First-principles data

Within PBE, NiCo₂Si₆ (space group Immm, No. 71) is found to have a lattice constant a of 3.801 angstrom, a b-axis length of 5.394 angstrom, a lattice parameter c of 11.42 angstrom, a crystallographic density D_x of 4.895 g/cm3, an average nearest-neighbor distance of 2.323 angstrom and a shortest interatomic distance of 2.318 angstrom.
A fluorine substitutional on oxygen (site 3 of 3) in ordered Ge₀.₂₅Si₀.₇₅O₂ (space group Cmmm, No. 65) (1 in 32) was studied in PBEsol, where its lattice constant a equals 5.971 angstrom, its b-axis length equals 6.108 angstrom, its lattice parameter c equals 5.515 angstrom, its mean dopant–neighbour distance over the 3 closest atoms equals 1.974 angstrom and its relative change in mean atomic volume equals 1.825 %.
In the lab, NiPS3 (C2/m) shows a = 5.815, b = 10.087, c = 6.627 Å (monoclinic layered, powder XRD, on the paper's own axes). NiPS₃ (space group C2/m, No. 12) was studied in PBE+D3(BJ), where its lattice constant a equals 5.749 angstrom, its b-axis length equals 9.961 angstrom and its lattice parameter c equals 6.448 angstrom.
Experiment gives KO3Br (R3m) a = 6.014, c = 8.156 Å and a density of 3.24 g/cm³. KO₃Br (space group R3m, No. 160) was studied in r2SCAN, where its lattice constant a equals 5.951 angstrom, its lattice parameter c equals 8.270 angstrom, its crystallographic density D_x equals 3.279 g/cm3, its average nearest-neighbor distance equals 1.907 angstrom and its average distance from Br to its 3 nearest neighbors equals 1.665 angstrom.
Within rev-vdW-DF2, a phosphorus substitutional on sulfur in MoTiS₂Te₂ (space group P6̄m2, No. 187) (1 in 8) is found to have a lattice constant a of 3.326 angstrom, a lattice parameter c of 13.33 angstrom, a mean dopant–neighbour distance over the 3 closest atoms of 2.468 angstrom and a relative change in mean atomic volume of -1.033 %.
Within PBEsol, Al₄GaInN₆ (space group Cm, No. 8) is found to have a lattice constant a of 11.71 angstrom, a b-axis length of 3.185 angstrom and a lattice parameter c of 7.563 angstrom.
Within r2SCAN, AlSc₃YN₅ (space group Cm, No. 8) is found to have a lattice constant a of 10.59 angstrom, a b-axis length of 3.197 angstrom and a lattice parameter c of 7.840 angstrom.
Within PBEsol, a copper substitutional on iron in Pb₄PdFe (space group I422, No. 97) (12.5% Cu) is found to have a lattice constant a of 6.849 angstrom, a lattice parameter c of 5.724 angstrom, a mean dopant–neighbour distance over the 10 closest atoms of 2.934 angstrom and a relative change in mean atomic volume of 0.399 %.
SnTiSe₄ (space group C2/m, No. 12) was studied in PBE+D3(BJ), where its lattice constant a equals 13.33 angstrom, its b-axis length equals 3.638 angstrom, its lattice parameter c equals 6.615 angstrom, its crystallographic density D_x equals 5.740 g/cm3, its average nearest-neighbor distance equals 2.598 angstrom and its lattice parameter β (conventional cell) equals 119.5 deg.
Cd₃F₂Br₄ (space group I4/mmm, No. 139) was studied in PBE, where its lattice constant a equals 8.111 angstrom, its lattice parameter c equals 8.638 angstrom, its crystallographic density D_x equals 4.061 g/cm3, its average nearest-neighbor distance equals 2.454 angstrom and its shortest interatomic distance equals 2.159 angstrom.
Ti₃CN₂ (space group P3̄m1, No. 164) was studied in PBE, where its lattice constant a equals 3.024 angstrom and its lattice parameter c equals 7.415 angstrom.
Within PBEsol, TiTaNb2C2 (space group P3m1) is found to have a lattice constant a of 3.082 angstrom and a lattice parameter c of 9.817 angstrom.
An aluminum substitutional on silicon (site 1 of 2) in ZrHfSi₂O₈ (space group I4̄m2, No. 119) (1 in 6) was studied in PBEsol, where its lattice constant a equals 6.597 angstrom, its lattice parameter c equals 6.027 angstrom, its mean dopant–neighbour distance over the 4 closest atoms equals 1.732 angstrom and its relative change in mean atomic volume equals 1.147 %.
Within PBE, a gallium substitutional on silicon in C54-TiSi₂ (6.25% Ga) is found to have a lattice constant a of 4.824 angstrom, a b-axis length of 8.292 angstrom, a lattice parameter c of 8.595 angstrom, a mean dopant–neighbour distance over the 10 closest atoms of 2.713 angstrom and a relative change in mean atomic volume of 1.114 %.
Experiment gives HfSnS3 (Pnma) a = 9.139, b = 3.694, c = 13.875 Å (diffraction, on the paper's own axes) and a density of 5.578 g/cm³ (orthorhombic, calculated from X-ray cell). Within LDA, HfSnS₃ (space group Pnma, No. 62) is found to have a lattice constant a of 8.975 angstrom, a b-axis length of 3.637 angstrom, a lattice parameter c of 13.48 angstrom, a crystallographic density D_x of 5.939 g/cm3, an average nearest-neighbor distance of 2.518 angstrom and a shortest interatomic distance of 2.486 angstrom.
A germanium substitutional on silicon (site 2 of 2) in LaSi₂TaO₈ (space group I4̄m2, No. 119) (1 in 6) was studied in PBE, where its lattice constant a equals 6.948 angstrom, its lattice parameter c equals 6.073 angstrom, its mean dopant–neighbour distance over the 4 closest atoms equals 1.780 angstrom and its relative change in mean atomic volume equals 1.165 %.
Within PBE+D3(BJ), a cadmium substitutional on indium in Ga₃InSe₃S (space group P3m1, No. 156) (1 in 4) is found to have a lattice constant a of 3.788 angstrom, a lattice parameter c of 15.72 angstrom, a mean dopant–neighbour distance over the 4 closest atoms of 2.611 angstrom and a relative change in mean atomic volume of -1.417 %.
Within PBEsol, Bi substituting for Si in Ge5Si (space group P21) (1 in 4) is found to have a lattice constant a of 5.742 angstrom, a b-axis length of 5.743 angstrom, a lattice parameter c of 9.013 angstrom, a mean dopant–neighbour distance over the 4 closest atoms of 2.708 angstrom and a relative change in mean atomic volume of 4.792 %.
K substituting for Ba in BaPtP (space group P213) (25% K) was studied in PBE, where its lattice constant a equals 6.574 angstrom, its mean dopant–neighbour distance over the 20 closest atoms equals 3.682 angstrom and its relative change in mean atomic volume equals -1.005 %.
Experimentally, FeB (Pnma) has a = 5.501, b = 2.948, c = 4.06 Å (powder X-ray diffraction, on the paper's own axes) and a density of 6.73 g/cm³ (orthorhombic, theoretical density). FeB (space group Pnma, No. 62) was studied in PBEsol, where its lattice constant a equals 5.319 angstrom, its b-axis length equals 2.938 angstrom, its lattice parameter c equals 3.958 angstrom, its crystallographic density D_x equals 7.156 g/cm3, its average nearest-neighbor distance equals 1.955 angstrom and its shortest interatomic distance equals 1.792 angstrom.
Within PBE, Sr2MgReO6 (space group Fm-3m) is found to have a lattice constant a of 7.957 angstrom.
Within r2SCAN, Si substituting for Ga (site 2 of 2) in Ga2NbSbO8 (space group Cm) (1 in 8) is found to have a lattice constant a of 12.38 angstrom, a b-axis length of 3.821 angstrom, a lattice parameter c of 6.586 angstrom, a mean dopant–neighbour distance over the 6 closest atoms of 1.821 angstrom and a relative change in mean atomic volume of -0.520 %.
An yttrium substitutional on hafnium in Hf₂AgSb₃ (space group P4̄m2, No. 115) (1 in 8) was studied in PBEsol, where its lattice constant a equals 3.981 angstrom, its lattice parameter c equals 8.510 angstrom, its mean dopant–neighbour distance over the 9 closest atoms equals 3.093 angstrom and its relative change in mean atomic volume equals 1.820 %.
Within rev-vdW-DF2, Pt₃SSe₅ (space group P3m1, No. 156) is found to have a lattice constant a of 3.750 angstrom and a lattice parameter c of 14.89 angstrom.